Simulation summary

r²SCAN run on chalcopyrite AgGaSe2 (I-42d), +0.8% uniaxial strain along [110] (remark: without LO-TO splitting) finished: highest phonon wavenumber at q = 0 (without LO–TO splitting) = 241 cm-1; vs observed: unstrained AgGaSe2 (I-42d): highest zone-centre phonon 252.1 cm⁻¹ (polarised infrared spectroscopy)
EAM (force field) run on TiAgCu4 (F-43m) (remark: without LO-TO splitting) finished: highest phonon wavenumber at q = 0 (without LO–TO splitting) = 357 cm-1
SevenNet-0 (machine-learned potential) run on orthorhombic CaGaPt2Sr (No. 44), -1.5% biaxial strain in the (010) plane (remark: without LO-TO splitting) finished: highest phonon wavenumber at q = 0 (without LO–TO splitting) = 173 cm-1
r²SCAN+rVV10 run on HgSbP (P3m1) (remark: without LO-TO splitting) finished: highest phonon wavenumber at q = 0 (without LO–TO splitting) = 349 cm-1
DFT-LDA run on tetragonal sodium gallate (NaGaO2) (No. 122) (remark: without LO-TO splitting) finished: highest phonon wavenumber at q = 0 (without LO–TO splitting) = 718 cm-1
rVV10 run on trigonal Mo3S3Se2Te (No. 156), -0.8% uniaxial strain along [1-100] (remark: without LO-TO splitting) finished: highest phonon wavenumber at q = 0 (without LO–TO splitting) = 424 cm-1
GGA-PBEsol run on tetragonal Al2InNP2 (No. 119), +0.75% shear strain between [100] and [001] (remark: without LO-TO splitting) finished: highest phonon wavenumber at q = 0 (without LO–TO splitting) = 484 cm-1
r²SCAN run on Pb4CdS3Se2 (R3m) (remark: without LO-TO splitting) finished: highest phonon wavenumber at q = 0 (without LO–TO splitting) = 235 cm-1